tetragonal zirconium iron phosphide (ZrFe₂P₂) [I4/mmm, tetragonal]; r²SCAN (remark: the magnetic order is undecided); site magnetic moment (max.): 0.24 Bohr magnetons; magnetization: 0.00 T; abs((N_↑ − N_↓)/(N_↑ + N_↓)) at E_F: 0.00 %; magnetic energy difference ΔE = E_other − E_FM (lowest-energy other order): 0.0 meV per magnetic atom
KCrO2 [R-3m]; r²SCAN; V/N: 11.9 Å³ per atom [expt.: volume = 11.97 Å³/atom (diffraction)]
monoclinic strontium cobalt oxide (Sr₂Co₂O₅) [Cc, monoclinic]; r²SCAN; crystal density: 5.17 g/cm^3; signed distance to the hull of all other phases (positive above): 33 meV atom⁻¹; crystal binding energy relative to isolated atoms: 5.13 eV/atom
Ag2ZnSiTe4 [I-4], interstitial F; the study of a defect in DD-RSH-CAM (with r²SCAN+rVV10's lattice and size correction); donor level below the CBM (DD-RSH-CAM): 1.36 eV; acceptor charge transition level (CTL) of the defect above E_V in DD-RSH-CAM: 0.59 eV; deepest defect level from the nearest band edge (DD-RSH-CAM): 0.59 eV
L12 Pt₃Zn [Pm3̄m, cubic], V_Pt⁰; r²SCAN with the RPA's correction; platinum vacancy energy E_vac with the random-phase approximation (RPA) correction: 1.74 eV
monoclinic titanium chromium carbide (Ti₂Cr₂C₃) [C2/m, monoclinic]; r²SCAN; surface energy γ of the lowest-energy face in its most stable termination at the carbon-rich limit: 2.26 J/m^2; Φ (lowest-energy face, lowest-energy termination, C-rich limit): 4.28 eV
orthorhombic calcium oxide (CaO₃) [Aea2, orthorhombic], Cu_Ca; r²SCAN, against HSE06's band edges; E_C − E_D: 4.26 eV; acceptor level above the VBM: 2.03 eV; deepest defect transition level, from the nearer of the VBM and CBM: 2.17 eV
triclinic Bi₈Zn₁₆V₇SbO₄₈ [P1, triclinic]; HSE06; computed E_g^SOC: 3.96 eV
orthorhombic lanthanum platinum telluride (La₄Pt₃Te) [Cmcm, orthorhombic], (010)-oriented surface; r²SCAN; WF: 3.41 eV
tetragonal GeAsTe₂ [P4/mmm, tetragonal]; r²SCAN+rVV10; V/N: 25.6 Å³ per atom
half-Heusler ZrNiSn [F4̄3m, cubic]; r²SCAN; bulk modulus B_0: 132 GPa
Ca2Pd2Pt2P3 [I-4m2], (114) surface; the study of adsorption in HSE06+D4 (starting from r²SCAN's structures); OH adsorption energy (HSE06+D4): -0.49 eV; oxygen adsorption energy E_ads at the HSE06-D4 level: -0.25 eV; ΔΔE_ads(O − OH) with the D4-corrected HSE06 hybrid functional: 0.24 eV
Heusler Ni₂MnSn; r²SCAN; bulk modulus B_0: 153 GPa
L10 FePd; r²SCAN; E_f: -0.10 eV/atom
cubic tungsten molybdenum antimonide (W₂₄Mo₇Sb) [Fm3̄m, cubic], (211)-oriented surface; r²SCAN; surface energy: 3.42 J/m^2
triclinic Ag₄Ir₃Re(SO₄)₈ [P1̄, triclinic]; r²SCAN; crystal density: 5.36 g/cm^3; signed distance to the hull of all other phases (positive above): 45 meV atom⁻¹; crystal binding energy relative to isolated atoms: 4.32 eV/atom